DFT results

LDA run on TiCaF₆, (001) slab, about 8 Å thick, with Cl for the outermost F finished: ionisation energy = 8.34 eV
HSE06 run on ZnAuFe in P4/nmm, iron-site nickel, 1 in 8 finished: substitutional energy = -0.29 eV
HSE06 run on SrRbCl₃ in Pnma, (0 0 1) surface, 11.4 Å film finished: electron affinity (EA) = 1.79 eV
PBEsol run on InCu₂Se₂S in Cc finished: formation enthalpy = -0.36 eV per atom
RS-DDH run on ordered GaP₀.₈₇₅As₀.₁₂₅ in P1, neutral arsenic-on-phosphorus antisite (site 4 of 7), 32-atom cell finished: calculated maximum bandgap in the neighbourhood of the Fermi energy = 2.045 eV, calculated ε(lowest unoccupied) − ε(highest occupied) = 2.045 eV
PBEsol run on AgCo in P6̄m2 finished: electronic density of states near the Fermi level (within about 0.4 eV) = 0.791 states/eV per atom, electron spin polarization in an energy window around E_F = -55.81 %, maximum atom-resolved spin moment = 1.765 μ_B
PBEsol run on chalcopyrite GaAgS₂ in I4̄2d finished: calculated maximum bandgap in the neighbourhood of the Fermi energy = 0.832 eV, calculated ε(lowest unoccupied) − ε(highest occupied) = 0.832 eV [measured: band gap = 2.73 eV]
HSE06 run on NbTa₂HfC₄ in Pmm2, tantalum-site zirconium (site 2 of 2), 1 in 8 finished: electronic density of states near the Fermi level (within about 0.4 eV) = 0.263 states/eV per atom
MACE-MPA-0+D3(BJ) (machine-learned potential) run on NbEuNaKO₅ in P4/nmm finished: average volume per atom = 15.0 Å^3/atom
BEEF-vdW run on W₃NbSe₄Te₄ in P3m1 (remark: doubtful) finished: electronic density of states near the Fermi level (within about 0.4 eV) = 0.272 states/eV per atom
PBEsol+DMFT run on TiNbWAl in F-43m finished: maximum long-time d-shell magnetic moment in the paramagnetic phase = 0.064 μ_B, largest unscreened (instantaneous) d-shell local moment = 1.750 μ_B, mass enhancement factor = 1.097
HSEsol run on CuY₃O in Cmcm, neutral yttrium-on-copper antisite, 30-atom cell finished: electronic density of states near the Fermi level (within about 0.4 eV) = 0.604 states/eV per atom
MACE-MPA-0 (machine-learned potential) run on Pt₂La₇Te₂ in Imm2, lanthanum-site zirconium (3-fold site), 1 in 21 finished: substitutional energy = 1.46 eV
SevenNet-l3i5 (machine-learned potential) run on CdSn5S6 in C2/m finished: average volume per atom = 24.4 Å^3/atom
r²SCAN+rVV10 run on Sr₂Sb₂O₂S₃ in C2/m, neutral antimony self-interstitial, 27-atom cell finished: calculated ε(lowest unoccupied) − ε(highest occupied) = 0.183 eV
r²SCAN run on InCs₂F₅ in P4/mmm, neutral vacant fluorine site (5-fold site), 32-atom cell finished: calculated maximum bandgap in the neighbourhood of the Fermi energy = 3.565 eV, calculated ε(lowest unoccupied) − ε(highest occupied) = 1.280 eV
v2-sregTM run on Ru₃IrO₈ in R3̄ (remark: doubtful: the average over energy may be far from the value at the Fermi level itself, and can even change the other way) finished: electronic density of states near the Fermi level (within about 0.4 eV) = 0.484 states/eV per atom
optB88-vdW run on AuAgSr₂O₄ in C2/m, strontium-site sodium, 1 in 6 (remark: doubtful: it includes the strain energy of another functional's geometry) finished: substitutional energy = 3.97 eV
r²SCAN run on wolframite-type TaScO₄, scandium-site platinum, 25% Pt finished: M_tot per cell = 1 μ_B, maximum atom-resolved spin moment = 0.566 μ_B
HSE06 run on Mo₉Ti₂Hf in Immm finished: average volume per atom = 15.8 Å^3/atom
r²SCAN+D3(BJ)-ATM run on CuLuO₂ in P6₃/mmc finished: calculated maximum bandgap in the neighbourhood of the Fermi energy = 2.770 eV, calculated ε(lowest unoccupied) − ε(highest occupied) = 2.770 eV
vdW-DF-cx run on Ti3Cu in P4/mmm finished: electronic density of states near the Fermi level (within about 0.4 eV) = 1.041 states/eV per atom
MS-PBEl run on PdSrP in P6̄m2, (112̄0) surface, 8.2 Å film finished: electronic density of states near the Fermi level (within about 0.2 eV) = 0.624 states/eV per atom
r²SCAN run on Cu₂Ti in Fd3̄m, copper-site cobalt, 1 in 16 (remark: doubtful) finished: electronic density of states near the Fermi level (within about 0.4 eV) = 0.808 states/eV per atom, electron spin polarization in an energy window around E_F = 18.84 %, M_tot per cell = 13.66 μ_B, maximum atom-resolved spin moment = 1.401 μ_B
r²SCAN run on Al₃Ag in Pmmn, (1 0 0) surface, 4.4 Å film finished: electronic density of states near the Fermi level (within about 0.2 eV) = 0.406 states/eV per atom
SCAN run on Sn₂Ge₃Si₇ in Pm, neutral silicon-on-tin antisite (next to 4 Si), 24-atom cell, from the pure elements (remark: doubtful: it includes the strain energy of another functional's geometry) finished: formation energy = -0.33 eV
r²SCAN run on δ-Pd2Al3 in P-3m1, (11-20) surface, 6.3 Å film finished: average nearest-neighbour interatomic distance = 2.519 Å, film thickness (nucleus to nucleus) = 4.264 Å, min. internuclear distance = 2.502 Å
PET-OMAD-S (machine-learned potential) run on Au₂Y₅Sb in I4/mcm, neutral vacant antimony site, 32-atom cell, from the pure elements finished: formation energy = 3.75 eV
LDA run on Al₈Rh₂Ti in Immm finished: electronic density of states near the Fermi level (within about 0.4 eV) = 0.365 states/eV per atom
PBEsol run on trigonal ZrLi₂F₆, (101̄1) surface, 12.6 Å film finished: surface formation energy = 0.35 J m⁻²
HISS run on CdBa₂ in I4/mmm, (1 1 0) surface, 11.9 Å film finished: electronic density of states near the Fermi level (within about 0.2 eV) = 0.926 states/eV per atom
BEEF-vdW run on Pd2CuAl4 in P4/mmm finished: electronic density of states near the Fermi level (within about 0.4 eV) = 0.300 states/eV per atom